crystal & symmetry & system & theory & calculated band gap [eV] & observed \\
\hline
MgCd3Zn2S6 (magnesium cadmium zinc sulfide) & - & (10-10)-oriented film, about 12 Å thick ({11-20} on the underlying hexagonal axes), with O for the outermost S & HSEsol & 2.93 & - \\
Bi2Te3 (bismuth telluride) & Cm, #8 & - & rVV10 & 0.18 & Bi2Te3 (rhombohedral tetradymite, R-3m): band gap = 0.13 eV (earlier experiments) \\
AlB3N2P2 & Cm & sheet, 1 layer & GW (G0W0 from PBEsol) & 3.24 & - \\
Mg5SeS3Te & Cm, #8 & - & GGA-PBEsol & 1.84 & - \\
Ti-Ru compound Ti3Ru & Cmcm, #63 & (010) surface, 17.7 Å film & HSE12s & 0.00 & - \\
Ta-Pd compound TaPd3 & P63/mmc, #194 & (0001) surface, 11.5 Å film & HSE06 & 0.00 & - \\
V-Ag-Al compound VAgAl2 & P4/mmm, #123 & - & HSE06 & 0.00 & - \\
Co4Pd2Ni & R3m & (11-20) surface, 5.1 Å film & GGA-PBEsol & 0.00 & - \\